La1 Ni1 Sb2 (P4/nmm), +1% biaxial strain parallel to (110); DFT-r2SCAN; lattice constant a 4.427 Å; lattice constant c 10.18 Å; density 7.341 g/cm³; mean distance to the nearest neighbour 2.875 Å; shortest distance from La to its first shell of neighbours 3.314 Å; longest distance from La to its first shell of neighbours 3.715 Å
TiNbWAl9 (Fmm2); DFT-PBEsol; lattice constant a 5.376 Å; lattice constant b 8.451 Å; lattice constant c 16.12 Å; density 5.146 g/cm³; mean distance to the nearest neighbour 2.673 Å
Ba1 S3 (Aea2), +1.2% strain applied along the [010] axis; DFT-r2SCAN; lattice constant a 7.004 Å; lattice constant b 8.733 Å; lattice constant c 7.492 Å; density 3.384 g/cm³; mean distance to the nearest neighbour 2.343 Å; shortest distance from Ba to its first shell of neighbours 3.137 Å [measured: unstrained Ba1 S3 (P-421m): density 3.94 g/cm³]
CdHg2Zn2Se5 (R3m); DFT-r2SCAN; lattice constant a 4.204 Å; lattice constant c 52.09 Å; density 6.494 g/cm³; mean distance to the nearest neighbour 2.550 Å; shortest distance from Se to its first shell of neighbours 2.441 Å; longest distance from Se to its first shell of neighbours 2.651 Å
La1 Pd1 Sn1 (P-62m), +4.5% strain applied along the [11-20] axis; DFT-r2SCAN; lattice constant a 7.735 Å; lattice constant c 4.147 Å; density 8.226 g/cm³; mean distance to the nearest neighbour 2.953 Å; shortest distance from La to its first shell of neighbours 3.115 Å; longest distance from La to its first shell of neighbours 3.540 Å
K3 S4 W1 (I-43m); DFT-r2SCAN; lattice constant a 7.695 Å; density 3.130 g/cm³; mean distance to the nearest neighbour 2.579 Å; mean distance from K to its 4 nearest neighbours 3.142 Å
Ga2 S2 Te1 (Cc); DFT-HSE06; lattice constant a 11.63 Å; lattice constant b 7.091 Å; lattice constant c 7.493 Å; density 4.171 g/cm³; β of the conventional cell 121.4 °; longest distance from S to its first shell of neighbours 2.366 Å
MgHg2Zn3S6 (P3m1); DFT-HSE06; lattice constant a 3.972 Å; lattice constant c 19.62 Å; density 5.042 g/cm³; mean distance to the nearest neighbour 2.400 Å; shortest distance from S to its first shell of neighbours 2.345 Å; longest distance from S to its first shell of neighbours 2.534 Å
Cl2 H5 N1 (Imm2); HSE06+D3; lattice constant a 5.469 Å; lattice constant b 5.942 Å; lattice constant c 6.855 Å; density 1.341 g/cm³; mean distance to the nearest neighbour 1.218 Å; shortest distance from H to its first shell of neighbours 1.027 Å
Cu1 La2 Pt1 (Amm2); DFT-r2SCAN; lattice constant a 4.557 Å; lattice constant b 4.019 Å; lattice constant c 11.04 Å; density 8.809 g/cm³; mean distance to the nearest neighbour 2.955 Å; shortest distance from Cu to its first shell of neighbours 2.830 Å
S5 Se1 Zn6 (C222); DFT-r2SCAN; lattice constant a 5.436 Å; lattice constant b 16.30 Å; lattice constant c 5.435 Å; density 4.356 g/cm³; mean distance to the nearest neighbour 2.344 Å
Te4 Ti1 Zr1 (P2/m); r2SCAN+D3(BJ); lattice constant a 6.635 Å; lattice constant b 3.880 Å; lattice constant c 6.735 Å; density 6.220 g/cm³; mean distance to the nearest neighbour 2.805 Å; mean distance from Zr to its 6 nearest neighbours 2.878 Å [measured: c = 6.55 Å (X-ray diffraction, on the paper's own axes)]